When HfTiCr4 [F-43m] (1 + 1 superlattice) is calculated with optB88-vdW, the V/N is 13.9 A^3/atom.
When MnOF2 [#123] is calculated with PET-OMat-S (machine-learned potential), the V/N is 14.1 A^3/atom.
We ran HISS on IrHfSi [#62] and found that its V/N is 15.5 A^3/atom.
When Ge2HfZrO6 [#7] ((2,2) superlattice) is calculated with HSE06, the V/N is 14.1 A^3/atom.
When NbTaBi2O8 [#2] ((2,2) superlattice) is calculated with PBEsol, the V/N is 13.1 A^3/atom.
We ran BEEF-vdW on NaCuMnTeSe [P3m1] (1 + 1 superlattice) and found that its V/N is 24.0 A^3/atom.
We ran HSE06 on InAu [#62] and found that its V/N is 21.3 A^3/atom.
We ran r2SCAN+rVV10 on wurtzite zinc oxide [#186] and found that its V/N is 11.7 A^3/atom. When ZnO (P63mc) is measured, the volume is 11.80 Å³/atom (diffraction).
When Ta2ZrTiGe2 [#107] is calculated with PET-MAD-S 1.6 (machine-learned potential), the V/N is 17.9 A^3/atom.
When TiZrSi [#129] ((1,1) superlattice) is calculated with r²SCAN, the V/N is 17.9 A^3/atom.
We ran r2SCAN+D3(BJ) on PbSnO2 [#11] ((2,2) superlattice) and found that its V/N is 18.7 A^3/atom.
When Mg4Cd2S2Te3Se [#8] is calculated with HSE06, the V/N is 29.2 A^3/atom.
When RhIrV2 [#65] ((2,2) superlattice) is calculated with HSE06, the V/N is 13.3 A^3/atom.
We ran PET-OMAD-S (machine-learned potential) on VZnAlGa [Pmm2] (2 + 2 superlattice) and found that its V/N is 14.0 A^3/atom.
We ran PET-MAD-S 1.6 (machine-learned potential) on theta-tantalum nitride [#187] and found that its V/N is 10.7 A^3/atom. In the lab, it shows a volume of 10.78 Å³/atom (diffraction).
When Ni2VHfGe2 [#25] ((2,2) superlattice) is calculated with PBEsol, the V/N is 13.9 A^3/atom.
We ran PBEsol on Hf2Ge [#140] and found that its V/N is 18.9 A^3/atom.
We ran PBEsol on Ba2H2O2BrCl [#156] ((2,2) superlattice) and found that its V/N is 22.0 A^3/atom.
When Ni4Mn2NbTa [#123] ((1,1) superlattice) is calculated with PBEsol, the V/N is 12.2 A^3/atom.
When SrBaO2 [#164] ((2,2) superlattice) is calculated with PBEsol, the V/N is 18.2 A^3/atom.
When InAu2Zr3 [#123] is calculated with BEEF-vdW, the V/N is 20.9 A^3/atom.
We ran PBEsol on Cu4Pd6ZnMg [#164] ((1,1) superlattice) and found that its V/N is 13.4 A^3/atom.
When AuCuAgI2Br2 [#5] ((1,1) superlattice) is calculated with PBEsol, the V/N is 29.3 A^3/atom.
When WC-type molybdenum mononitride [#187] is calculated with TPSS, the V/N is 10.2 A^3/atom. As measured, MoN (P63mc) has a volume of 10.01 Å³/atom (diffraction).